PBE predicts that Sn2CGe (P-4m2) has a ΔHf of 0.63 eV per atom.
MACE-MPA-0 (machine-learned potential) gives CdCu2O3 (I-4m2, No. 119) (remark: doubtful: it relaxed to a cell whose proportions differ from the given one's by over 8%) a polycrystalline shear modulus in the Voigt-Reuss-Hill approximation of 21.34 GPa, an E_VRH of 59.41 GPa, a C11 of 192.3 GPa, a C12 of 100.2 GPa, a C13 of 98.96 GPa and a C33 of 79.53 GPa.
PET-OMat-S (machine-learned potential) predicts that C3Ge3Si5Sn (P3m1, No. 156) has a ΔHf of 0.17 eV per atom.
PET-OMat-S (machine-learned potential) predicts that Pt3NiGe2Si2 (Pm) (+2.4% uniaxial strain along [001], other dimensions held) has a strain energy per atom of 5.240 meV atom⁻¹ and a longitudinal stress in uniaxial tension (+) or compression (−) of 4.269 GPa.
r2SCAN+D3(BJ) predicts that CuAu-ordered GaAs0.5P0.5 (-4.5% (001) biaxial strain) has a mean atomic volume of 20.3 A^3/atom.
rev-vdW-DF2 gives Cl2F2Ti (Cmmm, No. 65) (remark: doubtful) a harmonic mean of the directional hole effective masses of 1.516 m0.
PBE gives O6Pb2ScTa (Amm2, No. 38) a mean atomic volume of 14.2 A^3/atom.
PBE predicts that Ge2LaMn2 (I4/mmm, No. 139) (-1.5% (001) biaxial strain) has a unit cell dimension a of 3.995 angstrom, a c-axis lattice parameter of 11.32 angstrom, a calculated density of 7.244 g/cm3, a mean distance to the closest neighbouring atom of 2.583 angstrom, a distance from lanthanum to the closest atom in its first coordination shell of 3.168 angstrom and a largest La–ligand distance in the first coordination shell of 3.464 angstrom. Measurements on unstrained Ge2LaMn2 (ThCr2Si2-type tetragonal, I4/mmm) find a = 4.196, c = 10.981 Å (300 K, powder XRD).
GFN1-xTB (tight binding) predicts that ordered Si0.5Ge0.5 (Pmma, No. 51) (at 6 gigapascals) (remark: without LO-TO splitting) has a highest Γ-point phonon frequency of 490 cm^-1. In the lab, Si0.5Ge0.5 (diamond-type random alloy, Fd-3m) shows a highest zone-centre phonon of 490 cm⁻¹ (film, 300 K, Raman scattering).
PBEsol predicts that Ge2NbSi2Ti3 (Pmmm, No. 47) (at 8 gigapascals) has an electronic density of states near the Fermi level (within about 0.2 eV) of 0.593 states/eV per atom.
PBEsol predicts that CrN2Ti (R-3m, No. 166) (at 4.5 gigapascals) has a calculated band gap Eg of 0.00 eV.
HSEsol predicts that Bi3SbTe6 (Pm) (+3% biaxial strain in the (001) plane) has a calculated smallest valence-to-conduction band gap at the same k-point of 0.323 eV.
PBEsol gives hexagonal GaInO3 (P6_3/mmc, No. 194) (remark: without LO-TO splitting) a highest Γ-point phonon frequency of 648 cm^-1.
r2SCAN gives CsMnO2Tl (C2/m, No. 12) a net magnetic moment μ of 0.00 Bohr magnetons per atom.
r2SCAN predicts that ordered Sc0.75In0.25N (Pm-3m, No. 221) (at 10 gigapascals) (remark: without LO-TO splitting) has a highest Γ-point phonon frequency of 580 cm^-1.
PBEsol predicts that LiMg7 (P-6m2, No. 187) has an electronic density of states near the Fermi level (within about 0.2 eV) of 0.389 states/eV per atom.